Calculated properties

We ran rev-vdW-DF2 on substitutional rhodium on the cobalt site (Rh_Co) in HfCo2B2 (#139) (25% Rh-doped) and found that its mean density of states in a window of roughly ±0.4 eV centred on E_F is 0.448 states/eV per atom.
We ran SG4 on a PdNiSn(001) slab (#11) (12.4 Å slab) and found that its mean density of states in a window of roughly ±0.2 eV centred on E_F is 0.425 states/eV per atom.
When Cd substituting for Ag in Cs3K2AgSb2 (R-3m) (1 in 4) is calculated with r2SCAN+rVV10 (remark: doubtful), the net spin magnetisation per cell is 0.251 μB and the highest spin moment of any atom is 0.027 μB.
We ran hybrid DFT (HSE06) on substitutional lead on the aluminum site (Pb_Al) (site 1 of 3) in Ga3Al3As5Sb (#6) (sublattice concentration 1/12) and found that its calculated widest DOS gap near the Fermi level E_F is 0.739 eV and its calculated occupied-unoccupied gap is 0.000 eV.
When the (11-20) surface of NaFeH3 (P63/mmc) (5.0 Å film) is calculated with hybrid DFT (HSE06) (remark: doubtful: the cells may be in different spin or electronic states, so their differences needn't come from the stated change), the highest spin moment of any atom is 1.966 μB.
We ran DFT (r2SCAN) on a L12 CrPt3(311) slab (#221) (4.7 Å slab) and found that its magnetic moment per atom is 0.72 Bohr magnetons per atom.
When ordered PtS0.5Se1.5 (#11) is calculated with rVV10, the volume is 21.2 Å³ per atom.
We ran PET-OMat-S (machine-learned potential) on neutral antisite gallium on the aluminum sublattice (Ga_Al) in Ga2AlN3 (#20) (48 atoms per supercell, pure elements as reference) and found that its defect formation energy is 1.87 eV.
We ran DFT (r2SCAN) on a neutral tin vacancy defect (Vac_Sn) in SrMnSn (#129) (24-atom host supercell) (remark: doubtful) and found that its net spin magnetisation per cell is 0.000 μB.
We ran DFT (r2SCAN) on substitutional antimony on the selenium site (Sb_Se) (next to 1 Li and 3 Zn) in LiTlZnSe2 (#156) (sublattice concentration 1/12) (remark: doubtful: the moment doesn't fit the electron count, so bands are partly filled on this k-mesh) and found that its net spin magnetisation per cell is 0.555 μB and its highest spin moment of any atom is 0.118 μB.
When a wurtzite boron phosphide(10-10) slab (11.0 Å slab) is calculated with HSE06@PBE, the calculated lowest direct bandgap is 2.338 eV. In the lab, BP (F-43m) shows a smallest direct gap of 4.25 eV (film, photo- and electroreflectance).
We ran hybrid DFT (HSE06) on Y2TeS (R3m) (remark: doubtful: it includes the strain energy of another functional's geometry) and found that its formation energy per atom is -1.92 eV atom⁻¹.
We ran DFT (LDA) on a neutral O interstitial in scheelite-type YVO4 (I41/a) (24-atom cell) and found that its calculated widest DOS gap near the Fermi level E_F is 2.362 eV and its calculated occupied-unoccupied gap is 2.362 eV. In experiments on undoped YVO4 (I41/amd), the band gap is 3.78 eV (optical absorption).
We ran EV93 on a CaHf2Ir2(100) slab (#139) (4.4 Å slab) and found that its workfunction is 2.83 eV.
When NdAuSb2 (#129) is calculated with DFT-PBEsol, the magnetic moment per atom is 0.80 Bohr magnetons per atom.
When a neutral fluorine interstitial (F_i) in sodium hexafluorogallate (#148) (30-atom host supercell) is calculated with DFT-PBEsol, the net spin magnetisation per cell is 1 μB and the highest spin moment of any atom is 0.550 μB.